| Crystal | Space group | System | Theory | Remark | Valence band maximum below the vacuum level [eV] | measured |
|---|---|---|---|---|---|---|
| LuNaSSe | I41md | (100) surface, 11.2 Å film | DFT (r2SCAN) | - | 5.34 | - |
| corundum-type In2O3 | R-3c | (10-11) surface, 9.2 Å film | RPBE | - | 6.28 | In2O3 (Ia-3): ionisation energy 8.15 eV |
| TeI (tellurium monoiodide) | - | Cl atom occupying an I lattice site (2-fold site) in a sheet, 1 in 16 | PBEsol+D3 | - | 5.36 | - |
| CsSrBr3 (cesium strontium bromide) | Pnma | (001) surface, 12.1 Å film | WC | - | 6.24 | - |
| LiGaTe2 | - | (11-20) film, about 11 Å thick (on the ordered crystal's own axes), with Se for the outermost Te | optB86b-vdW | - | 5.34 | - |
| Ga1 Sb3 Se4 Te2 | - | two-dimensional (2D) nanosheet | DFT (PBEsol) | doubtful | 4.82 | - |
| CuPt-ordered In0.5Al0.5P(11-20) surface | R3m | 8.0 Å film | HSEsol | - | 6.00 | - |
| C1 La1 Lu1 O1(11-20) surface | R3m | 3.6 Å film | DFT (PBEsol) | - | 2.48 | - |
| SnPtS2Se2 | C2/m | sheet, 1 layer | PBE+D3(BJ) | - | 5.43 | - |
| Hf1 O5 Y2(001) surface | Cmcm | 10.9 Å film | DFT (PBE) | - | 4.39 | - |
| Al1 Ga1 In1 P3(010) surface | Imm2 | 7.9 Å film | PBE+D3(BJ) | - | 5.38 | - |
| Al4P3As | Cm | (010) surface, 7.9 Å film | DFT (PBE) | - | 5.66 | - |
| ordered ZnS0.5Se0.5(10-10) surface | P6_3mc | 10.1 Å film | PBE0@PBE | - | 6.62 | - |
| Ge2 N4 Si1(010) surface | P2_1/m | 7.6 Å film | PBE0@PBE | - | 7.13 | - |
| InGaS2 | R3m | sheet, 1 layer | DFT (LDA) | doubtful | 6.25 | - |
| 4H-tin disulfide | P6_3mc | two-dimensional (2D) nanosheet, 4 layers | PBE0@PBE | doubtful | 7.52 | SnS2 (P-3m1): ionisation energy 6.44 eV (single crystal, 300 K, slight surface contamination, possible band bending, XPS) |
| BaHCl | P4/nmm | (100) surface, 4.3 Å film | HSE06@PBE | - | 6.12 | - |
| 2H-ScCuO2 | P63/mmc | (11-20) surface, 4.9 Å film | DFT (PBE) | - | 4.17 | - |
| TaVO5 | P21/m | (010) surface, 5.6 Å film | vdW-DF2 | - | 7.12 | - |
| zinc-blende aluminum arsenide(110) surface | - | 6.0 Å film | hybrid DFT (HSE06) | - | 5.80 | AlAs (F-43m): ionisation energy 6 eV |
| ordered MgS0.5Se0.5(11-20) surface | P3m1 | 6.2 Å film | DFT (PBE) | - | 6.09 | - |
| ordered Cd0.5Zn0.5Te(11-20) surface | P3m1 | 9.0 Å film | WC | - | 5.48 | - |
| Sc3InAlN5 | I4mm | (110) surface, 4.4 Å film | RPBE | - | 3.35 | - |
| w-boron nitride(11-20) surface | - | 12.8 Å film | SCAN | - | 6.95 | - |
| Ca2 F6 Pb1(10-10) surface | P-3m1 | 6.8 Å film | PBE0@PBE | - | 8.29 | - |
| CsRbFCl | P4mm | (110) surface, 6.3 Å film | DFT (PBE) | - | 5.81 | - |
| S1 Te1 W1 | - | two-dimensional (2D) nanosheet | hybrid DFT (HSE06) | doubtful | 6.12 | - |
| orthorhombic GeS | Pnma | sheet, 3 layers | HSE06@PBE | - | 5.29 | GeS (orthorhombic (GeS-type, Pnma)): ionisation energy 5.7 eV (photoemission) |
| ordered ZnS0.75Se0.25(11-20) surface | P3m1 | 7.7 Å film | DFT (r2SCAN) | - | 6.34 | - |
| zinc-blende gallium arsenide(110) surface | - | 14.2 Å film | PBE+D3(BJ) | - | 4.89 | ionisation energy 5.4 eV (single crystal, (110) face, cleaved surface, photoelectric yield spectra) |
| In1 S1 Sb1 Te2 | R3m | two-dimensional (2D) nanosheet, 1 layer | revPBE+D3 | doubtful | 5.37 | - |
| monoclinic hafnium oxide(010) surface | - | 5.2 Å film | HSE06@PBE | - | 5.13 | - |